{"compound": "Ta3RuO8", "space_group": "Cmmm, no. 65", "method": "PET-OMat-S (machine-learned potential)", "shear modulus (Hill average) [GPa]": 91.62, "Young's modulus (Hill average) [GPa]": 242.5, "Poisson's ratio (Hill average)": 0.324, "longitudinal speed of sound in a polycrystal [km/s]": 6.227, "transverse speed of sound in a polycrystal [km/s]": 3.179, "elastic Debye temperature [K]": 466.0}
{"compound": "TaW", "space_group": "Pm-3m", "method": "EAM (force field)", "shear modulus (Hill average) [GPa]": 103.1, "Young's modulus (Hill average) [GPa]": 271.1, "energy relative to the Cmmm structure [meV/atom]": 27.02, "Poisson's ratio (Hill average)": 0.314, "longitudinal speed of sound in a polycrystal [km/s]": 4.590, "transverse speed of sound in a polycrystal [km/s]": 2.390}
{"compound": "CdZnAl4O8", "space_group": "F-43m", "method": "MACE-MPA-0 (machine-learned potential)", "shear modulus (Hill average) [GPa]": 75.27, "Young's modulus (Hill average) [GPa]": 197.5, "elastic constant C11 [GPa]": 231.1, "elastic constant C12 [GPa]": 146.6, "elastic constant C44 [GPa]": 110.8}
{"compound": "hexagonal cadmium telluride", "method": "AM05", "shear modulus (Hill average) [GPa]": 12.55, "Young's modulus (Hill average) [GPa]": 33.73, "elastic constant C11 [GPa]": 54.85, "elastic constant C12 [GPa]": 29.67, "elastic constant C13 [GPa]": 23.79, "lab value": "CdTe (F-43m): shear modulus 14.2 GPa, Young's modulus 36.5 GPa (polycrystal, 298 K, hot-pressed Irtran)"}
{"compound": "ordered CdS0.5Se0.5", "space_group": "P3m1, no. 156", "method": "GGA-PBE", "shear modulus (Hill average) [GPa]": 15.61, "Young's modulus (Hill average) [GPa]": 42.32, "elastic constant C11 [GPa]": 71.02, "elastic constant C12 [GPa]": 40.69, "elastic constant C13 [GPa]": 34.38}
{"compound": "ordered Sn0.625Si0.375", "space_group": "P-43m, no. 215", "method": "PET-OMat-S (machine-learned potential)", "shear modulus (Hill average) [GPa]": 30.53, "Young's modulus (Hill average) [GPa]": 75.03, "elastic constant C11 [GPa]": 75.50, "elastic constant C12 [GPa]": 31.41, "elastic constant C44 [GPa]": 37.97, "Poisson's ratio (Hill average)": 0.229}
{"compound": "perovskite potassium magnesium trifluoride", "space_group": "Pm-3m, no. 221", "method": "SevenNet-l3i5 (machine-learned potential)", "shear modulus (Hill average) [GPa]": 42.95, "Young's modulus (Hill average) [GPa]": 106.0, "elastic constant C11 [GPa]": 123.5, "elastic constant C12 [GPa]": 37.67, "elastic constant C44 [GPa]": 42.99, "Poisson's ratio (Hill average)": 0.234, "lab value": "shear modulus 48.86 GPa (perovskite, single crystal, 298 K, Hill average of single-crystal constants, ultrasonic pulse), C11 138.5 GPa (298 K, ultrasonic pulse superposition), C12 43.6 GPa, C44 49.83 GPa, Poisson's ratio 0.234 (cubic perovskite, 298 K, Hill average of single-crystal elastic constants, ultrasonic pulse)"}
{"compound": "ordered In0.5Ga0.5AlS3", "space_group": "R3, no. 146", "method": "MACE-MPA-0+D3(BJ) (machine-learned potential)", "shear modulus (Hill average) [GPa]": 37.44, "Young's modulus (Hill average) [GPa]": 99.41, "elastic constant C11 [GPa]": 157.8, "elastic constant C12 [GPa]": 79.86, "elastic constant C13 [GPa]": 59.34, "elastic constant C33 [GPa]": 154.5}
{"compound": "Sn3Se2Te", "space_group": "P-3m1, no. 164", "method": "rSCAN", "remark": "doubtful", "shear modulus (Hill average) [GPa]": 31.59, "Young's modulus (Hill average) [GPa]": 78.37, "elastic constant C11 [GPa]": 90.67, "elastic constant C12 [GPa]": 24.94, "elastic constant C13 [GPa]": 36.64, "elastic constant C33 [GPa]": 75.13}
{"compound": "Cs2NaInF6", "space_group": "Fm-3m", "method": "PET-OMat-S (machine-learned potential)", "shear modulus (Hill average) [GPa]": 16.95, "Young's modulus (Hill average) [GPa]": 43.37, "elastic constant C11 [GPa]": 50.47, "elastic constant C12 [GPa]": 23.87, "elastic constant C44 [GPa]": 19.94, "Poisson's ratio (Hill average)": 0.279}
{"compound": "AgK2I3", "space_group": "P-3m1, no. 164", "method": "GGA-PBEsol", "shear modulus (Hill average) [GPa]": 4.27, "Young's modulus (Hill average) [GPa]": 11.94, "elastic constant C11 [GPa]": 22.74, "elastic constant C12 [GPa]": 20.25, "elastic constant C13 [GPa]": 15.39}
{"compound": "ordered AlP0.375As0.625", "space_group": "R3m, no. 160", "method": "PET-MAD-S 1.6+D3(BJ) (machine-learned potential)", "shear modulus (Hill average) [GPa]": 42.71, "Young's modulus (Hill average) [GPa]": 107.5, "elastic constant C11 [GPa]": 139.6, "elastic constant C12 [GPa]": 45.77, "elastic constant C13 [GPa]": 36.75, "elastic constant C33 [GPa]": 150.2}
{"compound": "Ca2Ge", "space_group": "Fm-3m", "method": "GGA-PBEsol", "shear modulus (Hill average) [GPa]": 24.87, "Young's modulus (Hill average) [GPa]": 61.06, "elastic constant C11 [GPa]": 83.19, "elastic constant C12 [GPa]": 14.47, "elastic constant C44 [GPa]": 19.99}
{"compound": "GaInAsBi", "space_group": "R3m", "method": "LDA", "remark": "doubtful", "shear modulus (Hill average) [GPa]": 24.01, "Young's modulus (Hill average) [GPa]": 62.32, "elastic constant C11 [GPa]": 86.92, "elastic constant C12 [GPa]": 36.93, "elastic constant C13 [GPa]": 29.13, "elastic constant C33 [GPa]": 98.67}
{"compound": "Ge4WSnO8", "space_group": "P2/m, no. 10", "method": "MACE-MPA-0 (machine-learned potential)", "remark": "doubtful: it relaxed to a cell whose proportions differ from the given one's by over 8%", "shear modulus (Hill average) [GPa]": 24.88, "Young's modulus (Hill average) [GPa]": 66.58, "Poisson's ratio (Hill average)": 0.338, "longitudinal speed of sound in a polycrystal [km/s]": 4.299, "transverse speed of sound in a polycrystal [km/s]": 2.125, "elastic Debye temperature [K]": 284.7}
{"compound": "Pt6FeMn", "space_group": "P4/mmm, no. 123", "method": "PET-OMat-S (machine-learned potential)", "shear modulus (Hill average) [GPa]": 77.49, "Young's modulus (Hill average) [GPa]": 205.2, "elastic constant C11 [GPa]": 263.0, "elastic constant C12 [GPa]": 160.9, "elastic constant C13 [GPa]": 159.2, "elastic constant C33 [GPa]": 262.2}